Calculated properties

- Cs2O (Fd-3m): GGA-PBE density 4.25 g/cm^3, ΔE vs. competing phases 4 meV atom⁻¹, atomisation energy per atom 2.49 eV atom⁻¹; vs measured: Cs2O (R-3m): density 4.65 g/cm³; Cs2O (hexagonal, R-3m): cohesive energy 2.4995 eV per atom (0 K)
- orthorhombic Cd$_5$Pt$_2$Gd (Immm): the free ion's multiplets μ$_{eff}$ (free f ion, 300 K) 7.9 μ_B
- rhombohedral GaCrB$_2$O$_6$ (R$\bar{3}$): r²SCAN+U ΔE$_f$ -2.49 eV atom⁻¹
- monoclinic Hf$_3$SrO$_7$ (Cm): r²SCAN theoretical direct gap E$_g$^dir 4.56 eV
- CdGa2SiAs4 (I-42m): r²SCAN+rVV10 cell volume per atom 23.1 Å3/atom
- hexagonal Ru$_3$ZrB$_2$ (P6/mmm): r²SCAN (remark: the magnetic order is undecided) largest atomic magnetic moment 0.15 μ_B, volume magnetization μ$_{0M}$ 0.00 T, absolute DOS spin polarization at E$_F$ 0.0 %, energy change from FM to the most stable non-FM ordering -0.4 meV per magnetic atom
- tetragonal Co$_3$Fe$_3$Si$_2$ (P$\bar{4}$m2): r²SCAN largest atomic magnetic moment 2.92 μ_B, volume magnetization μ$_{0M}$ 1.48 T, absolute DOS spin polarization at E$_F$ 86 %, energy change from FM to the most stable non-FM ordering 289 meV per magnetic atom; vs measured: Fe1.5Co1.5Si (alloy, Fm-3m): saturation moment per atom 1.405 μB (1.8 K, SQUID magnetometry)
- orthorhombic CoCs$_2$SiO$_4$ (Cmc2$_1$): GGA-PBE density 4.48 g/cm^3, ΔE vs. competing phases 48 meV atom⁻¹, atomisation energy per atom 4.82 eV atom⁻¹